First-principles data

(010) Cs₄RhO₄ surface (C2/m), 6.6 Å film by SevenNet-l3i5 (machine-learned potential) => surface energy 0.2 J/m²
ScAgSnS₄ (Imma), neutral Ag monovacancy (V_{Ag}), 28-atom cell, from the pure elements by r2SCAN+D3(BJ)-ATM => E_form 1.5 eV
La₂Ni₄P₃ (I4̄m2) by DFT (PBEsol) => lowest zone-centre optic mode frequency (negative when imaginary) 85.64 cm⁻¹
La₃Pt₂ (R3̄), neutral La monovacancy (V_{La}) (5-fold site), 30-atom cell, La-rich by r2SCAN+SOC (remark: doubtful: it includes the strain energy of another functional's geometry) => E_form 0.8 eV
(010) MnP-type WP surface (Pnma), 9.7 Å film by HSE06 hybrid DFT => mean density of states in a window of roughly ±0.2 eV centred on EF 0.360 states/eV per atom
HfTaMn2 (P4/mmm) by DFT (PBEsol) => lowest zone-centre optic mode frequency (negative when imaginary) 89.82 cm⁻¹
NiAuSn6 (C2/m), (110) surface, 9.9 Å film by DFT-LDA => work function Φ 4.5 eV
SnTaO₃ (C2) by AM05 => calculated band-gap energy 0.0 eV
Ti₄RhPd (P4/mmm), neutral antisite Rh on the Ti sublattice (Rh_{Ti}) (next to 4 Pd, 1 Rh and 9 Ti), 54-atom cell by mBEEF => mean density of states in a window of roughly ±0.4 eV centred on EF 0.696 states/eV per atom
YIn₃N₄ (Pm3̄m), neutral Y monovacancy (V_{Y}), 32-atom cell by DFT (PBEsol) => mean radial displacement of the defect's first coordination shell (positive outward) 0.065 angstrom, largest host-atom relaxation distance 0.065 angstrom
AuIn₂ (Fm3̄m), Y-for-In substitution (Y_{In}), 1 in 16 by HSE06 hybrid DFT (remark: doubtful) => substitutional energy -1.0 eV
(010) SnGeSeTe surface (Cc), 8.4 Å film by r2SCAN meta-GGA => E_vac − E_VBM 4.8 eV
Sc₄TiAl₃ (P4/mmm), Hf-for-Sc substitution (Hf_{Sc}), 1 in 16 by SevenNet-0 (machine-learned potential) (remark: doubtful: it relaxed to a cell whose proportions differ from the given one's by over 8%) => substitutional energy -0.2 eV
Na₂PtC₆N₆ (P3̄1m) by SevenNet-l3i5+D3(BJ) (machine-learned potential) => C44 17.47 GPa, Poisson's ratio (Hill) 0.297, longitudinal wave speed cL in a polycrystal 3.457 km/s, vt (polycrystal) 1.857 km/s, θD from the mean sound velocity 243.5 K
Y₂CBrCl (P1) by PET-MAD-S 1.6+D3(BJ) (machine-learned potential) => volume per atom 23 Å³ per atom
MoCo₃Si₅ (I4̄m2), neutral antisite Mo on the Si sublattice (Mo_{Si}) (site 3 of 3), 36-atom cell, from the pure elements by r2SCAN meta-GGA => E_form 1.3 eV
LaZnNiGe₂ (I4̄m2) by r2SCAN meta-GGA => volume per atom 18 Å³ per atom
Ti₃Pt₄Si₄ (C2/m), neutral Pt monovacancy (V_{Pt}), 33-atom cell, from the pure elements by PET-OMAD-S (machine-learned potential) => E_form 2.0 eV
CaNiF₆ (R3̄), O-for-F substitution (O_{F}), 1 in 24 by DFT (PBEsol) => net μ_spin per cell 1 μ_B, largest on-site spin moment 0.738 μ_B
Y₂RhSi₂ (C2/m) by HSE06 hybrid DFT => mean density of states in a window of roughly ±0.4 eV centred on EF 0.476 states/eV per atom
Fe₇CoB₄ (Amm2) by r2SCAN meta-GGA => mean density of states in a window of roughly ±0.4 eV centred on EF 0.482 states/eV per atom, spin polarisation near the Fermi level -47.22 %, largest on-site spin moment 2.662 μ_B
Ba₃SrIr₂O₈ (Amm2) by DFT (PBEsol) (remark: doubtful: the cell and its end members may not have kept one structure) => energy of mixing ΔE_mix (reference states: Ba₂IrO₄ and Sr₂IrO₄, both in space group I4/mmm) 3.766 meV atom⁻¹
PtSe₂ (R3̄m) by r2SCAN+rVV10 => volume per atom 22 Å³ per atom [measured: PtSe2 (P-3m1): volume 20.18 Å³/atom (diffraction)]
La₅Ir₂Zn₅ (C2/m) by PET-OMat-S (machine-learned potential) => volume per atom 25 Å³ per atom